Computed values

crystal  symmetry  case  theory  result  observed
trigonal Al₂BaBe₂HfO₈  No. 147  -  HSE  calculated smallest direct band-gap energy Eg,dir 6.42 eV; crystallographic density Dx 5.71 g/cm³; E_hull (compound itself excluded from the hull) 106 meV atom⁻¹  -
rhombohedral CoMg₂O₆W  No. 146  -  r²SCAN+U  largest atomic magnetic moment 2.55 Bohr magnetons; magnetization 0.00 T; E(lowest non-FM order) − E(FM) -1 meV per magnetic atom  -
cubic HgO₆Os₂  No. 227  -  r²SCAN  net magnetization 0.00 μ_B/atom  -
tetragonal As₂CsFeZn  No. 129  -  r²SCAN  largest atomic magnetic moment 2.91 Bohr magnetons; magnetization 0.00 T; abs((N_↑ − N_↓)/(N_↑ + N_↓)) at EF 0.0 %; E(lowest non-FM order) − E(FM) -381 meV per magnetic atom  -
hexagonal AuMn₂  No. 180  -  r²SCAN  heat of formation -0.30 eV/atom  -
Tl2MnS6  R-3  -  r²SCAN  heat of formation -0.38 eV/atom  -
Bi2FeOs3O14  C2/m  -  r²SCAN  crystallographic density Dx 8.10 g/cm³; E_hull (compound itself excluded from the hull) 142 meV atom⁻¹; cohesion energy 4.75 eV/atom; density of states at the Fermi energy 0.28 per eV per atom  -
LiFeF6  R-3  -  r²SCAN+U  heat of formation -2.19 eV/atom  -
NpAu2  P6/mmm  -  r²SCAN  largest atomic magnetic moment 3.92 Bohr magnetons; abs((N_↑ − N_↓)/(N_↑ + N_↓)) at EF 3 %  -
cubic BaZrO3  Pm-3m  -  r²SCAN  Debye sound velocity 4.47 km s⁻¹; maximum sound velocity over all directions 7.19 km s⁻¹; minimum acoustic velocity v_min over all propagation directions 3.84 km s⁻¹; Zac (polycrystalline) 42.9 MRayl; minimum lattice thermal conductivity at 300 K (Cahill model) 1.14 W/m·K  -
monoclinic Bi₃O₈Pb  No. 5  -  r²SCAN  cell volume per atom 14.1 A^3/atom  -
orthorhombic CuEu₂LiSb₂  No. 51  -  r²SCAN  shear modulus μ 35.1 GPa; Young modulus 83 GPa  -
monoclinic AgTe₃Tl₂Y  No. 11  start: r²SCAN  G₀W₀@r²SCAN  lowest direct r2SCAN+G0W0 bandgap 1.96 eV; offset of the smallest direct gap above the band gap in G0W0 starting from r2SCAN 0.55 eV  -
tetragonal In₈PtSc₂  No. 123  -  r²SCAN  crystallographic density Dx 8.10 g/cm³; E_hull (compound itself excluded from the hull) 17 meV atom⁻¹; cohesion energy 3.43 eV/atom; density of states at the Fermi energy 0.39 per eV per atom  -
orthorhombic In₂Na₅Te₆  No. 36  -  r²SCAN+rVV10  net magnetization 0.00 μ_B/atom  -
orthorhombic GdRh₂Si  No. 63  -  r²SCAN  heat of formation -1.06 eV/atom  -
orthorhombic CsI₅Sn₂  No. 65  -  HSE  calculated energy gap 1.10 eV  -
Rb2MgH4  Pnma  -  diffusion Monte Carlo on cohesion (with LDA's fixed nodes, against r²SCAN)  diffusion Monte Carlo correction to the cohesive energy 0.01 eV/atom  -
trigonal C₂Cl₂Cr₂Ti  No. 164  -  r²SCAN+rVV10  largest atomic magnetic moment 2.33 Bohr magnetons; magnetization 0.00 T; E(lowest non-FM order) − E(FM) -115 meV per magnetic atom  -
K2NaGaP2  Ibam  -  DD-r²SCANH with spin-orbit coupling  calculated energy gap 2.66 eV  -
monoclinic CuFe₃O₅  No. 12  -  r²SCAN+rVV10  heat of formation -1.47 eV/atom  -
cubic ITeV  No. 216  -  r²SCAN  cell volume per atom 29.7 A^3/atom  -
CsCl-type LaZn  No. 221  -  r²SCAN  heat of formation -0.33 eV/atom  formation enthalpy -60 kJ/mol (give or take 0.053, at 298 K, by solution calorimetry in tin)
triclinic F₅Mn₂O  No. 1  -  HSE  largest atomic magnetic moment 3.14 Bohr magnetons; magnetization 0.00 T; E(lowest non-FM order) − E(FM) -5 meV per magnetic atom  -
tetragonal C₂Y  No. 139  -  r²SCAN  crystallographic density Dx 4.49 g/cm³; cohesion energy 6.81 eV/atom; density of states at the Fermi energy 0.25 per eV per atom  density 4.528 g/cm³ (CaC2 type), cohesive energy 6.81 eV per atom (tetragonal, atomization energy from thermochemical data at 298 K)
rhombohedral Ca₂Cl₃NNa₂  No. 166  -  r²SCAN  bulk modulus B0 46 GPa  -
triclinic KNdO₈S₂  No. 2  -  r²SCAN+rVV10  crystallographic density Dx 4.03 g/cm³; E_hull (compound itself excluded from the hull) -41 meV atom⁻¹  density 3.78 g/cm³ (triclinic, X-ray)
hexagonal BeEu₂NiSi₂  No. 187  -  r²SCAN  bulk modulus B0 73 GPa  -
tetragonal AuKO₂  No. 127  -  r²SCAN  net magnetization 0.00 μ_B/atom  -
tetragonal Pt₂Si₂Tm  No. 129  -  GGA-PBE  heat of formation -1.05 eV/atom  -
NiFeF6  P21/c  -  r²SCAN+U  crystallographic density Dx 4.12 g/cm³; E_hull (compound itself excluded from the hull) 21 meV atom⁻¹  -
orthorhombic LuPd₂Th  No. 38  -  GGA-PBEsol  crystallographic density Dx 11.68 g/cm³; density of states at the Fermi energy 0.80 per eV per atom  -